Calculations on Mg4Zn3O7 [R3m] (under biaxial strain of +1% in the (0001) plane) with PBEsol yield a strain normal to the (0001) plane of -0.584 %.

With PBE, we obtain for Sr2PtTeO6 [I4/m] (under biaxial strain of +0.75% in the (100) plane) an energy relative to the unstrained cell of 0.897 meV/atom and a mean in-plane stress, positive in tension of 1.542 GPa.

Calculations on Li2TaNbO6 [R3] with PBEsol yield a calculated smallest direct gap of 3.524 eV.

With rVV10, we obtain for FeNbS2Se2 [P-6m2] a lattice constant a of 3.364 Å, a lattice constant c of 12.09 Å, a density of 5.197 g/cm³ and a mean distance to the nearest neighbour of 2.472 Å.

Calculations on Co2Pd3Si10 [I4/mmm] (under biaxial strain of -0.8% in the (001) plane) with PBEsol yield a lattice constant a of 3.790 Å, a lattice constant c of 29.79 Å, a density of 5.573 g/cm³, a mean distance to the nearest neighbour of 2.377 Å, a shortest distance from Co to its first shell of neighbours of 2.279 Å and a longest distance from Co to its first shell of neighbours of 2.331 Å.

Calculations on Sb4S3Te3 [C2/m] with PET-OMat-S+D3(BJ) (machine-learned potential) yield a volume of 28 Å³/atom.

Calculations on GeSiN2O [Cm] with MACE-MPA-0 (machine-learned potential) yield a formation energy of -1.2 eV/atom.

Calculations on YNbO4 [P2/c] (initial symmetry P2/c) with HSE06@PBE yield a calculated smallest direct gap of 5.774 eV. When YNbO4 (C2/c) is measured, the band gap is 4.1 eV (powder, absorption edge and luminescence excitation).